Computed values

r2SCAN+D4 gives Al5P2As3 (I-4m2) a minimum optical phonon frequency ω_min at the Γ point (imaginary modes negative) of 81.72 cm⁻¹, a mean high-frequency relative permittivity of 7.821 and an isotropically averaged refractive index n(λ → ∞) of 2.797.
BLYP gives MgPb2SSe2 (Cmc2_1) (remark: doubtful: it relaxed to a cell whose proportions differ from the given one's by over 8%) an enthalpy of formation of -0.89 eV per atom.
PBEsol gives Y3TaN4 (Cmmm) (on the lattice of Sc3TaN4) a bulk resistivity at room temperature of 9.5 μΩ-cm.
r2SCAN predicts that InGa5Sb6 (P3m1) has a unit-cell edge length a of 4.387 Å, a c lattice constant of 21.50 Å, a density of 5.533 g/cm^3 and a mean distance to the closest neighbouring atom of 2.664 Å.
LAK predicts that IrO2 (P4_2/mnm) (+3% uniaxial strain along [001]) has an atomic volume of 11.2 Å3/atom. As measured, unstrained IrO2 (P42/mnm) has a volume of 10.68 Å³/atom (diffraction).
LAK predicts that ZrRu3C (Pm-3m) has a theoretical band-gap energy of 0.00 eV.
r2SCAN predicts that MoZn3Ga3 (R-3m) has an atomic volume of 15.9 Å3/atom.
HSE06 gives Ti4O (Pm-3m) a D(E) averaged from about 0.2 eV below to about 0.2 eV above E_F of 0.479 states/eV per atom.
r2SCAN predicts that HfTiAl2 (P4/mmm) (+1.5% shear strain between [001] and [110]) has a mean distance to the closest neighbouring atom of 2.896 Å, a min. Ti–1NN distance of 2.896 Å and a distance from titanium to the furthest atom in its first coordination sphere of 2.927 Å.
r2SCAN predicts that Li3PTeSe3 (Cm) has an enthalpy of formation of -0.81 eV per atom.
HSE06 predicts that La2NiSb (Amm2) has an incompressibility of 59 GPa.
HSE06 gives InHOSe (P2_1/m) (on the lattice of LuHOSe) a theoretical minimum direct band gap of 0.647 eV.
r2SCAN predicts that LaNiZnGa (R3m) has a bulk resistivity at room temperature of 87.6 μΩ-cm.
r2SCAN predicts that Mo3Cr (Immm) (remark: without LO-TO splitting) has a highest-frequency Γ mode without LO–TO splitting of 285 cm⁻¹.
HSE12 gives CsNaTeBr4Cl2 (C2) a conduction-band effective mass of 1.64 mₑ.
r2SCAN gives CdIn2PbO6 (R-3) a theoretical band-gap energy of 0.56 eV.
GAM predicts that Yb2O2Se (P-3m1) has a minimum optical phonon frequency ω_min at the Γ point (imaginary modes negative) of 91.69 cm⁻¹.
HSE06 predicts that SrCa3Pb2Sn2O12 (P1) has a maximum phonon frequency at Γ (simulation cell) of 687.0 cm⁻¹ and an energy relative to the composition-weighted average of Sr2PbSnO6 and Ca2PbSnO6 in their P21/c forms of 6.080 meV/atom.
LDA predicts that Ta2AlC (R3m) has a D(E) averaged from about 0.2 eV below to about 0.2 eV above E_F of 0.337 states/eV per atom and a mean Fermi velocity ⟨v_F⟩ of 5.613 10⁵ m/s.
PBEsol gives Sn2SiGeO8 (I-4m2) a conduction-band effective mass of 0.22 mₑ.
HSE06 predicts that AcHgO6I (P312) has a theoretical minimum direct band gap of 3.188 eV.
TASK gives PbP (P-3m1) a D(E) averaged from about 0.2 eV below to about 0.2 eV above E_F of 0.516 states/eV per atom and a mean Fermi velocity ⟨v_F⟩ of 7.898 10⁵ m/s.
SevenNet-0 (machine-learned potential) gives Ba2H2O2ClBr (P3m1) a modulus of rigidity (Hill average) of 9.73 GPa, a polycrystalline Young's modulus (Hill) of 25.68 GPa, an elastic stiffness coefficient c11 of 38.01 GPa, an elastic stiffness coefficient c12 of 15.94 GPa, an elastic stiffness coefficient c13 of 15.74 GPa and an elastic stiffness coefficient c33 of 43.27 GPa.
PBEsol predicts that Y6P3TeSe2 (C2/m) (on the lattice of Sc6P3TeSe2) has a D(E) averaged from about 0.4 eV below to about 0.4 eV above E_F of 0.292 states/eV per atom.